First-principles data

formula; space group; case; method; remark; result; expt.
Ba1 O8 Pb2 Te1; C2/m; -; r2SCAN; -; formation energy per atom -1.3 eV per atom; -
I1 Ra2 Sb1; Fm-3m; -; HSEsol; -; volume 40 Å³ per atom; -
KTcOF3; Cmcm; -; r2SCAN; -; net magnetization 0.0 μB/atom; -
CaMgSiO4·H2O; Cc; -; r2SCAN+rVV10; -; volume 11 Å³ per atom; -
CuCr2Se4; P-3m1; -; r2SCAN; -; volume 20 Å³ per atom; CuCr2Se4 (Fd-3m): volume = 19.72 Å³/atom (293 K, diffraction)
InTaCl6 (indium tantalum chloride); C2/c; -; G0W0 with the Bethe-Salpeter equation (from r2SCAN); estimated for the indirect exciton, with the direct one at 3.41 eV; calculated G0W0+BSE optical gap 3.33 eV; -
Br1 C1 Cl1 Sc2; P3m1; -; diffusion Monte Carlo on cohesion (with LDA's fixed nodes, against r2SCAN+rVV10); -; cohesive energy correction ΔE_coh from diffusion quantum Monte Carlo -0.20 eV per atom; -
Co2Be3Si (cobalt beryllium silicide); I4/mmm; -; r2SCAN; -; volume 9 Å³ per atom; -
Bi2 Cl3 In1 Te3; P31m; -; r2SCAN+rVV10; -; "mass density 5.93 g/cm3; ΔE vs. competing phases 19 meV per atom; E_coh per atom 2.91 eV per atom"; -
PbBe(OH)4; P21; compare: mixture; PBEsol; -; "V_PBEsol 9.01 Å³ per atom; PBEsol formation energy -1.408 eV per atom"; -
K2NiOsO6 (potassium nickel osmium oxide); Fm-3m; transition: Néel; r2SCAN+rVV10 fit to orders, Monte Carlo; -; Néel temperature TN from a fit to the energies of magnetic orderings 121 K; -
YbBr2 (ytterbium bromide); Pnma; -; HSE06; -; calculated lowest direct bandgap 3.30 eV; -
MnPt3O6 (manganese platinum oxide); Cmmm; -; PBEsol; -; mass density 10.87 g/cm3; -
F1 Fr1 I1; P2_1/c; -; r2SCAN+rVV10; -; formation energy per atom -1.9 eV per atom; -
La3Pt4Ge4; Immm; -; r2SCAN, from the Fermi surface; -; ⟨ωp⟩ 3.52 eV; -
Li7Sc2Zn3 intermetallic; P4/mmm; -; PBE; -; "mass density 2.48 g/cm3; ΔE vs. competing phases 13 meV per atom; E_coh per atom 2.05 eV per atom; DOS at EF 0.56 per eV per atom"; -
c-Zr3N4; I-43d; -; PBE; -; "modulus of rigidity (G) 112 GPa; elastic modulus (E) 281 GPa"; Zr3N4 (Pnma): Young's modulus = 171.5 GPa (film, mean of five paired hardness and modulus readings)
Ir6PtB3 (iridium platinum boride); R3m; -; PBEsol; -; mass density 19.08 g/cm3; -
RbWF6 (rubidium tungsten fluoride); R-3m; -; PBE; -; formation energy per atom -2.7 eV per atom; RbWF6 (phase not stated): formation enthalpy = -2236 kJ/mol (single crystal)
ZrZnAl2 intermetallic; P4/mmm; -; r2SCAN; -; formation energy per atom -0.5 eV per atom; -
Hf1 S2 Se1; Pm; -; HSE06+D3; -; formation energy per atom -1.3 eV per atom; -
Ruddlesden-Popper K3Zn2F7; -; -; r2SCAN+rVV10, at 300 K with vibrations; -; mean atomic volume at room temperature (r²SCAN, lattice vibrations included) 14.47 Å³ per atom; volume = 14.60 Å³/atom (diffraction)
ZrNbGa intermetallic; P4/nmm; -; r2SCAN; -; net magnetization 0.0 μB/atom; -
Na2FeO3; Fddd; -; r2SCAN+U; -; "max. atomic moment 3.25 μB; saturation magnetic polarisation Js 0.00 T; min(E_non-FM) − EFM -71 meV per magnetic atom"; -